First-principles data

At the SevenNet-0 (machine-learned potential) level, tetragonal CoNi3Ge2Si2 (P4mm, no. 99) (uniaxial [001] strain of +1.6%) shows a strain-induced change in total energy of 2.333 meV atom⁻¹ and a stress along the uniaxial loading direction (positive for tension) of 3.625 GPa. According to DFT (PBEsol), an isolated sheet of titanium sulfide TiS2 (in the SnS2 lattice) has a calculated VBM–CBM gap of 0.58 eV. At the DFT (PBEsol) level, orthorhombic barium yttrium cobalt oxide BaY2CoO5 (Immm, no. 71) shows a volume per atom of 13.3 A^3/atom. In the lab, BaY2CoO5 (Pnma) shows a volume of 13.78 Å³/atom (diffraction). At the RPBE level, monoclinic Co-Pd-Ni compound Co10Pd5Ni (Pm, no. 6) shows a calculated VBM–CBM gap of 0.00 eV. According to DFT (PBEsol), trigonal zirconium molybdenum chromium nitride Zr3Mo2CrN6 (P3m1, no. 156) (remark: not the ground state) has a volume per atom of 10.7 A^3/atom. At the PET-MAD-S 1.6 (machine-learned potential) level, rhombohedral ordered InP0.5Sb0.5 (R3m, no. 160) shows a bulk elastic modulus of 51 GPa. According to DFT (r2SCAN), rock salt PbTe (Fm-3m, no. 225) has a bulk elastic modulus of 42 GPa. Experiment gives it a bulk modulus of 41.3 GPa (cubic, from elastic constants). According to LAK, tetragonal Ir-Sn compound Ir5Sn7 (I4mm, no. 107) (remark: doubtful: it includes the strain energy of another functional's geometry) has a ΔEf of -0.25 eV/atom. At the DFT (PBEsol) level, orthorhombic ordered In0.75Ga0.25Te (Cmmm, no. 65) shows a volume per atom of 28.1 A^3/atom. At the DFT (PBE) level, tetragonal Ba2SrPbHf4O12 (I4/mmm, no. 139) (-2.4% [100] uniaxial strain, lateral dimensions fixed) shows a calculated VBM–CBM gap of 3.75 eV. At the DFT (PBE) level, GeO2 (C2221) shows a calculated VBM–CBM gap of 3.26 eV. Experimentally, GeO2 (rutile, P42/mnm) has a band gap of 4.6 eV (single crystal, spectroscopic ellipsometry). At the MACE-MPA-0 (machine-learned potential) level, monoclinic CoPd3Ge2Si2 (Pm, no. 6) shows a lowest optical-branch frequency at the BZ center (negative for an imaginary mode) of 82.79 cm-1.